Simulation summary

When IrCuAl in F-43m is calculated with DFT-PBEsol (remark: without LO-TO splitting), the highest-frequency Γ mode without LO–TO splitting is 279 cm-1.

When NbMoCo6 in P-6m2 is calculated with DFT-PBEsol (remark: without LO-TO splitting), the highest-frequency Γ mode without LO–TO splitting is 309 cm-1.

When beta-NaN3 (at 10 GPa) is calculated with DFT-PBEsol, the hole effective mass (harmonic mean over directions) is 1.726 mₑ.

When ordered YCd0.5Hg0.5 in P4/mmm is calculated with DFT-PBEsol, the ρ is 8.207 g/cm³, the average nearest-neighbor distance is 3.183 Å, the mean nearest-neighbour (NN) distance of cadmium for a coordination number of 8 is 3.183 Å and the mean nearest-neighbour (NN) distance of mercury for a coordination number of 8 is 3.183 Å.

When RbSnAs in P63mc (on the lattice of KSnAs) is calculated with GW (G0W0@PBE) (remark: doubtful: the step to a band edge, which was taken from another method's bands, may not hold here), the calculated electronic band gap is 0.57 eV.

When zincblende AlP in F-43m (biaxially strained by +3% in the (001) plane, cell otherwise fixed) is calculated with TPSS (remark: doubtful: the result may have an error that comes from the set-up or the analysis), the electron band mass is 0.35 mₑ.

We ran DFT-PBEsol on rocksalt NaBr and found that its bulk modulus K is 22 GPa. In experiments on NaBr (Fm-3m), the bulk modulus is 19.9 GPa (NaCl structure, 298 K, adiabatic).

When smithsonite (ZnCO3) is calculated with DFT-r2SCAN, the V/N is 9.4 A^3/atom. In the lab, ZnCO3 (R-3c) shows a volume of 9.39 Å³/atom (diffraction).

When rutile SnO2 in P4_2/mnm is calculated with HSE03, the calculated electronic band gap is 2.49 eV. In experiments on SnO2 (P42/mnm), the band gap is 3.7 eV (n-type).

We ran PET-OMAD-S (machine-learned potential) on GaBPSb in P3m1 (+1% biaxial strain in the (0001) plane) and found that its V/N is 19.2 A^3/atom.

When D022 TaAl3 is calculated with EAM (force field), the V/N is 16.8 A^3/atom. Experiment gives it a volume of 15.75 Å³/atom (293 K, diffraction).

When L10 PtZn (at 2.5 GPa) is calculated with PET-OMAD-S (machine-learned potential), the Voigt–Reuss–Hill shear modulus is 70.94 GPa, the Hill-averaged Young's modulus is 190.3 GPa, the stiffness matrix element C11 is 320.3 GPa, the stiffness matrix element C12 is 122.5 GPa, the stiffness matrix element C13 is 167.9 GPa and the stiffness matrix element C33 is 243.3 GPa.

We ran DFT-PBEsol on antifluorite Na2Se in Fm-3m (at 2 GPa) and found that its Voigt–Reuss–Hill shear modulus is 16.04 GPa, its Hill-averaged Young's modulus is 41.58 GPa, its stiffness matrix element C11 is 54.91 GPa, its stiffness matrix element C12 is 23.51 GPa and its stiffness matrix element C44 is 16.27 GPa.

We ran DFT-PBEsol on alpha-AlF3 in R-3c (biaxial ε∥ = +1.5%, (0001) plane) and found that its wavenumber of the lowest-lying optical phonon at the Brillouin zone centre (negative if imaginary) is 71.88 cm-1, its mean phonon thermal conductivity κph at a temperature of 300 K is 16.23 W/mK, its phonon thermal conductivity perpendicular to the c-axis at 300 K is 15.24 W/mK, its c-axis κ_lat at 300 K is 18.21 W/mK and its mean κ_lat of the monoisotopic crystal at T = 300 K is 16.23 W/mK. Measurements on AlF3 (phase not stated) find a thermal conductivity of 0.31 W/(m K) (cross-plane, 0.194-0.544 um film on sapphire).

When B2 SrCd is calculated with DFT-PBEsol, the formation energy is -0.32 eV atom⁻¹.

We ran DFT-PBEsol on RhCuAl4 in I422 and found that its ρ0 × λ (∥ c) is 12.87 10⁻¹⁶ Ω m², its Voigt-Reuss-Hill Poisson ratio ν_VRH is 0.366, its longitudinal wave velocity of the polycrystalline aggregate is 5.873 km s⁻¹, its transverse wave speed cT in a polycrystalline solid is 2.701 km s⁻¹ and its elastic Debye temperature θD is 368.5 K.

We ran DFT-PBE on VTaC2 in P-6m2 and found that its density of states within about 0.2 eV of the Fermi energy is 0.584 states/eV per atom and its Fermi velocity averaged over the Fermi surface is 4.341 10⁵ m/s.

We ran DFT-PBEsol on Si3HfCN3 in P4mm and found that its wavenumber of the lowest-lying optical phonon at the Brillouin zone centre (negative if imaginary) is -123.7 cm-1.

We ran DFT-PBE on LiO3Br in R3m and found that its stiffness matrix element C44 is 0.37 GPa.

We ran DFT-PBEsol on monoclinic ZrO2 in P2_1/c (remark: without LO-TO splitting) and found that its highest-frequency Γ mode without LO–TO splitting is 738 cm-1. In the lab, ZrO2 (P21/c) shows a highest zone-centre phonon of 757 cm⁻¹ (monoclinic, highest Raman-active mode, Raman spectroscopy).

When WMoSi in F-43m (constrained to the WRuSi lattice) is calculated with DFT-PBEsol, the average nearest-neighbor distance is 2.499 Å and the avg. NN distance at the Mo site (8 neighbors) is 2.499 Å.

We ran DFT-PBE on AlB2-type TiB2 and found that its density of states within about 0.4 eV of the Fermi energy is 0.135 states/eV per atom, its Voigt–Reuss–Hill shear modulus is 258.1 GPa, its Hill-averaged Young's modulus is 577.7 GPa, its stiffness matrix element C11 is 651.6 GPa, its stiffness matrix element C12 is 66.14 GPa and its stiffness matrix element C13 is 102.5 GPa. Experiment gives TiB2 (P6/mmm) a shear modulus of 263 GPa, a Young's modulus of 560 GPa (ceramic, >95% dense), a C11 of 690 GPa (single crystal), a C12 of 48 GPa (single crystal, dynamic resonance) and a C13 of 93 GPa (single crystal, dynamic resonance).

When TiTaW2 in P4mm is calculated with DFT-PBEsol, the density of states within about 0.2 eV of the Fermi energy is 1.114 states/eV per atom, the Fermi velocity averaged over the Fermi surface is 4.385 10⁵ m/s, the Voigt–Reuss–Hill shear modulus is 76.35 GPa, the Hill-averaged Young's modulus is 205.3 GPa, the stiffness matrix element C11 is 340.8 GPa and the stiffness matrix element C12 is 183.9 GPa.

When δ-WC (biaxial ε∥ = +3%, (0001) plane) is calculated with DFT-PBE, the wavenumber of the lowest-lying optical phonon at the Brillouin zone centre (negative if imaginary) is 528.1 cm-1.

When ordered In0.25Al0.75P in R3m (constrained to the InAl3As4 lattice) is calculated with DFT-PBEsol, the average nearest-neighbor distance is 2.468 Å and the avg. NN distance at the P site (4 neighbors) is 2.505 Å.

When HfSc3N4 in Pm-3m is calculated with DFT-PBEsol, the V/N is 11.2 A^3/atom.

When B2 RuAl (at 3 GPa) is calculated with DFT-PBEsol, the V/N is 13.0 A^3/atom. When RuAl (Pm-3m) at ambient pressure is measured, the volume is 13.39 Å³/atom (diffraction).

When CaCN2 in R-3m is calculated with DFT-PBEsol, the calculated Eg^dir is 4.272 eV.

When VNbN2 in P-6m2 (on the lattice of HfNbN2) is calculated with DFT-r2SCAN, the room-temperature resistivity is 47.3 micro-ohm cm.

When SrSi in Cmcm (constrained to the CaSi lattice) is calculated with DFT-PBEsol, the density of states within about 0.2 eV of the Fermi energy is 0.357 states/eV per atom, the Fermi velocity averaged over the Fermi surface is 3.607 10⁵ m/s, the polarization-averaged intraband plasma energy is 2.547 eV and the directionally averaged resistivity–mean free path product is 31.98 10⁻¹⁶ Ω m².

When WRuSi in F-43m is calculated with MACE-MPA-0 (machine-learned potential), the V/N is 16.7 A^3/atom.

When MgZnTe2 in P-4m2 is calculated with DFT-PBEsol, the ρ is 4.687 g/cm³, the average nearest-neighbor distance is 2.679 Å, the mean nearest-neighbour (NN) distance of zinc for a coordination number of 4 is 2.649 Å and the mean nearest-neighbour (NN) distance of magnesium for a coordination number of 4 is 2.768 Å.